Simulation summary

We ran TPSS on Sn$_4$PbCdSe$_6$ (tin lead cadmium selenide) in C2/m, no. 12 and found that its atomic volume is 27.3 Å3/atom.
When cubic perovskite caesium lead chloride is calculated with r2SCAN meta-GGA, the atomic volume is 36.6 Å3/atom. Experimentally, it has a volume of 35.22 Å³/atom (diffraction).
We ran DFT (PBEsol) on BaSnO3 in R-3 (at 10 GPa) and found that its atomic volume is 14.7 Å3/atom. Experiment gives BaSnO3 (Pm-3m) at ambient pressure a volume of 13.87 Å³/atom (diffraction).
When Sr$_2$Ni$_2$SnSi$_3$ (strontium nickel tin silicide) in Cm, no. 8 (uniaxially strained by -1.5% along [100]) is calculated with MACE-MPA-0 (machine-learned potential), the atomic volume is 19.9 Å3/atom.
When ScMg$_2$SbN$_4$ in Pmn2$_1$, no. 31 is calculated with DFT (PBEsol), the atomic volume is 13.6 Å3/atom.
We ran r2SCAN meta-GGA on CdBi$_2$O$_4$ (cadmium bismuth oxide) in C2/m, no. 12 and found that its atomic volume is 15.9 Å3/atom. In experiments on CdBi2O4 (I41/amd), the volume is 17.49 Å³/atom (293 K, diffraction).
We ran BLYP on AuIn$_2$SnBi intermetallic in P3m1, no. 156 and found that its atomic volume is 32.3 Å3/atom.
We ran r2SCAN+SOC on Zr$_3$Pt$_2$NiGe$_3$ (zirconium platinum nickel germanide) in P3m1, no. 156 (biaxial ε$_∥$ = +0.5%, (11$\bar{2}$0) plane) and found that its atomic volume is 18.8 Å3/atom.
When Ag$_2$SbF$_8$ in C2/m, no. 12 is calculated with rev-vdW-DF2, the atomic volume is 14.9 Å3/atom.
We ran DFT (PBEsol) on CdZn4Se4Te in R3m (+1% biaxial strain in the (0001) plane) and found that its atomic volume is 24.9 Å3/atom.
When Ca2IrZnC in P4/mmm (at 5 GPa) is calculated with DFT (PBEsol), the atomic volume is 18.2 Å3/atom.
When Ca$_2$LaTaO$_6$ (calcium lanthanum tantalum oxide) in R$\bar{3}$, no. 148 is calculated with DFT (PBEsol), the atomic volume is 14.3 Å3/atom.